DFT results

formula & space group & case & functional & remark & ω_max(Γ) [cm-1] & observed \\
\hline
ordered Ga₀.₂Al₀.₈N & I4/m, no. 87 & external pressure of 16 GPa & PBEsol & without LO-TO splitting & 741 & - \\
Ba₂MgCrO₆ & I4/mmm, no. 139 & with the lattice vectors of Sr₂MgCrO₆ & PBEsol & without LO-TO splitting & 785 & - \\
Al₂B₅N₆P & R3m, no. 160 & (0001)-plane biaxial strain: +3%, cell clamped out of plane & r2SCAN & without LO-TO splitting & 1179 & - \\
V5Al & Cmmm & - & PBEsol & without LO-TO splitting & 390 & - \\
Bi2O2Se & I4/mmm & +3% biaxial strain in the (100) plane, other dimensions held & HISS & without LO-TO splitting & 423 & - \\
Mg6La4CuAg & Fmm2 & - & SevenNet-l3i5 (machine-learned potential) & doubtful: it relaxed to a cell whose proportions differ from the given one's by over 8%; without LO-TO splitting & 220 & - \\
Zr₄W & I4/m, no. 87 & with the lattice vectors of Ti₄W & PBEsol & without LO-TO splitting & 244 & - \\
MgWO₄ & Cmcm, no. 63 & - & r2SCAN & without LO-TO splitting & 994 & MgWO4 (wolframite, P2/c): highest zone-centre phonon = 916.8 cm⁻¹ (single crystal, Raman scattering) \\
Rb₂KAu₃Bi₂ & R-3m, no. 166 & external pressure of 1 GPa & MACE-MPA-0 (machine-learned potential) & without LO-TO splitting & 156 & - \\
Al₂BAs₂Sb & Imm2, no. 44 & - & r2SCAN & without LO-TO splitting & 575 & - \\
LiPbIrH₆ & F-43m, no. 216 & - & LC-ωPBE & without LO-TO splitting & 2094 & - \\
ordered ZnS₀.₅Te₀.₅ & R3m, no. 160 & - & PET-OMat-S (machine-learned potential) & without LO-TO splitting & 307 & - \\
PtPd₂Cd & P4/mmm, no. 123 & - & HSE06 & without LO-TO splitting & 200 & - \\
InB₃P₄ & Cm, no. 8 & - & PBEsol & without LO-TO splitting & 755 & - \\
YGa3N4 & Pmm2 & - & r²SCAN+D3(BJ) & without LO-TO splitting & 704 & - \\
MgVO3 & Cmcm & -1% uniaxial strain along [001] & PBEsol & without LO-TO splitting & 980 & - \\